Simulation summary

compound & symmetry & case & functional & remark & highest Γ-point phonon frequency [1/cm] & measured \\
\hline
ZrPtSSe₃ & P3m1, trigonal & (0001)-plane biaxial strain: +0.75% & r2SCAN+D3(BJ) & without LO-TO splitting & 314 & - \\
CaYPS & R3m, rhombohedral & - & r2SCAN meta-GGA & without LO-TO splitting & 303 & - \\
alpha-Li₂O & - & - & BLYP & without LO-TO splitting & 512 & highest zone-centre phonon 520 cm⁻¹ (antifluorite, powder, Raman spectroscopy) \\
In₂C₃N₆ & C2/m, monoclinic & uniaxial [100] strain of +3% & HSE06 hybrid DFT & without LO-TO splitting & 2159 & - \\
AlSiSe & R3̄m, rhombohedral & - & r2SCAN+rVV10 & without LO-TO splitting & 504 & - \\
NiCu₂Sn₂ & P6̄m2, hexagonal & constrained to the PdCu₂Sn₂ lattice & PET-OMat-S (machine-learned potential) & without LO-TO splitting & 188 & - \\
NbCr2 & Fd-3m & on the lattice of VCr2 & MACE-MPA-0 (machine-learned potential) & without LO-TO splitting & 405 & - \\
MgZn4Se5 & I-4m2 & - & DFT (PBEsol) & without LO-TO splitting & 333 & - \\